Simulation summary

Compound	Space group	System	Functional	Remark	Result	observed
Hf₃P₂	#62	niobium atom occupying a hafnium lattice site (site 1 of 3), on 1 of 24 sublattice sites	GGA-PBEsol	-	energy of substitution 0.6 eV	-
InGa₂Al₃N₆	#156	neutral aluminum self-interstitial, supercell size: 48 atoms	r2SCAN+D4	-	net magnetic moment of the simulation cell (spin only) 1 μ_B; maximum spin magnetic moment on a single atom 0.120 μ_B	-
PbSiCTe	R3m	-	HSE06@PBE	-	calculated smallest valence-to-conduction band gap at the same k-point 0.908 eV	-
gallium mononitride	-	(101̄0)-cut slab, thickness ≈ 14 Å, In substituted for the outermost Ga	r²SCAN	-	calculated band-gap energy 0.8 eV	-
NbWSe₄	#187	bismuth atom occupying a tungsten lattice site, on 1 of 4 sublattice sites	PBE+D3(BJ)	-	lattice constant a 3.456 Å; c 12.47 Å; ⟨d⟩ from the doped site to its 6 NNs 2.783 Å; relative change in mean atomic volume 4.903 %	-
HfZrAl	#46	-	LDA	-	enthalpy of formation -0.3 eV/atom	-
GaAlO₃	#1	neutral oxygen monovacancy (site 5 of 6), 30-atom cell, chemical potentials of the pure elements	SevenNet-0 (machine-learned potential)	-	defect formation energy 5.2 eV	-
brucite H2MgO2	P-3m1	-	PBE+D4	-	volume per atom 8 Å^3/atom	volume = 8.15 Å³/atom (diffraction)
WMoSe₃Te	#12	-	PBE+D3(BJ)	-	volume per atom 21 Å^3/atom	-
ZrTa₃C₄	#11	neutral carbon monovacancy (next to 3 Ta and 3 Zr), supercell size: 32 atoms	GGA-PBE	-	avg. 1NN radial relaxation around the defect (+ outward, − inward) 0.073 Å; largest host-atom relaxation distance 0.090 Å	-
CoPdNi	P-3m1	Zn substituting for Co, 25% Zn	GGA-PBE	-	density of states N(E) averaged over approximately E_F ± 0.4 eV 1.179 states/eV per atom; near-E_F spin polarization -60.84 %; net magnetic moment of the simulation cell (spin only) 8.526 μ_B; maximum spin magnetic moment on a single atom 1.869 μ_B	-
3R-molybdenum(IV) selenide	-	ultrathin sheet, 4 ML	HSE06@PBE	doubtful	EA 3.6 eV	-
Pt2SSe3	Pm	Sb substituting for Pt (next to 2 S and 4 Se), 25% Sb	r2SCAN+D3(BJ)	-	density of states N(E) averaged over approximately E_F ± 0.4 eV 0.347 states/eV per atom	-
Sr₂H₂ClBr	#99	selenium atom occupying a chlorine lattice site, on 1 of 4 sublattice sites	GGA-PBEsol	-	energy of substitution 2.9 eV	-
RbSn2P3O12	R-3	In substituting for Sn (site 2 of 2), 1 in 4	vdW-DF-cx	-	net magnetic moment of the simulation cell (spin only) 0.992 μ_B; maximum spin magnetic moment on a single atom 0.066 μ_B	-
(110)-oriented chalcopyrite copper indium selenide surface	-	8.2 Å thick	HSE06	-	calculated band-gap energy 1.6 eV	bulk CuInSe2 (I-42d): band gap = 1.04 eV (298 K)